Simulation summary

r²SCAN gives Rh3Te8 [P2_1/c] a shear modulus of 44 GPa and a Young's modulus of 108 GPa.

r²SCAN predicts that FeTbC [P4_2/mmc] has a volume of 16 Å³/atom.

r²SCAN gives CoMoMg [Pnma] a density of 6.50 g/cm³, an energy above competing phases of 218 meV/atom, a cohesive energy of 3.80 eV/atom and a states at Fermi level of 0.53 per eV per atom.

Experimentally, Sc2O3 (Ia-3) has a volume of 11.92 Å³/atom (diffraction). r²SCAN gives scandium(III) oxide (Sc2O3) [Immm] a volume of 13 Å³/atom.

PBEsol gives the (001) face of ReV8Ge [P2/m] a work function of 4.3 eV.

r²SCAN predicts that the (20-1) face of In2MgCu2S5 [Cm] has a surface energy of 0.6 J/m2.

r²SCAN+rVV10 gives FeNiCuS4 [Imma] a magnetic moment of 0.2 μB/atom.

r²SCAN predicts that CuCa2Se3 [P6_3/mcm] has a formation energy of -1.4 eV/atom.

r²SCAN gives RhMnSi [P-62m] a formation energy of -0.7 eV/atom.

r²SCAN predicts that YCu4Al [F-43m] has a theoretical band gap of 0.0 eV.

r²SCAN predicts that FeVHfC [P4mm] has a density of 9.45 g/cm³, a cohesive energy of 6.29 eV/atom and a states at Fermi level of 0.481 per eV per atom.

r²SCAN gives Ga2Zn2O5 [C2/m] a formation energy of -1.9 eV/atom.

r²SCAN gives Fe2Mo3 [P4/m] a largest atomic moment of 2.36 μB, a magnetisation of 0.00 T, a size of the spin polarisation at Fermi level of 0.00 % and a lead of parallel spins over the best other order of -113 meV per magnetic atom.

r²SCAN gives MoSc3N5 [P-1] a formation energy of -1.4 eV/atom.

r²SCAN predicts that BiWNb6 [F4_132] has a magnetic moment of 0.0 μB/atom.

r²SCAN predicts that Ti5Si2O [Pnma] has a volume of 14 Å³/atom.

r²SCAN+rVV10 predicts that RhGa2CuS5 [Pm] has a formation energy of -0.7 eV/atom.

Experiment gives TaCuO3 (R-3c) a band gap of 2.23 eV (powder, diffuse reflectance). HSE06 gives TaCuO3 [R-3c] a theoretical band gap of 2.1 eV.

r²SCAN+U predicts that Mn3Li8Ge4O15 [P1] has a formation energy of -2.1 eV/atom.

r²SCAN+rVV10 gives FeSe2 [P-3m1] a magnetic moment of 0.0 μB/atom.

Experiment gives LiBr (Fm-3m) a volume of 20.81 Å³/atom (diffraction). r²SCAN+rVV10 gives zinc blende lithium bromide a volume of 24 Å³/atom.

r²SCAN predicts that ZrBaN2 [I-42d] has a density of 5.48 g/cm³, an energy above competing phases of 83 meV/atom and a cohesive energy of 5.78 eV/atom.

r²SCAN predicts that Pd6VTe2 [I4mm] has a density of 9.56 g/cm³, an energy above competing phases of 10 meV/atom, a cohesive energy of 4.09 eV/atom and a states at Fermi level of 0.40 per eV per atom.

r²SCAN+rVV10 gives SnIn2ZnO6 [Pna2_1] a formation energy of -1.8 eV/atom.

r²SCAN gives NiInC [P3] a volume of 14 Å³/atom.

r²SCAN+rVV10 predicts that Ni5MgAs4 [C2/m] has a density of 7.35 g/cm³, an energy above competing phases of 105 meV/atom, a cohesive energy of 4.14 eV/atom and a states at Fermi level of 0.50 per eV per atom.

PBEsol+DMFT at 600 K with a fixed double counting gives Co4Pd [I4/m] (double counting: fixed, bands: pbesol, kelvin: 600) a magnetic ions' share of the states at the poorer edge of the gap by DMFT, taken as 0 if there is no gap or a wide band sets it of 0.00 %.

r²SCAN+rVV10 predicts that Zn2MgSb2As4 [C2/m] has a formation energy of -0.2 eV/atom.

r²SCAN gives Al4MoC3 [P6_3/mmc] a formation energy of 0.0 eV/atom.

r²SCAN gives SnSc2S4 [Pnma] a magnetic moment of 0.0 μB/atom.

r²SCAN predicts that InGe3N5 [Cc] has a density of 5.58 g/cm³, an energy above competing phases of 193 meV/atom and a cohesive energy of 4.18 eV/atom.

r²SCAN+U+rVV10 gives VSeF2 [R-3m] a density of 4.39 g/cm³, an energy above competing phases of 172 meV/atom and a states at Fermi level of 0.07 per eV per atom.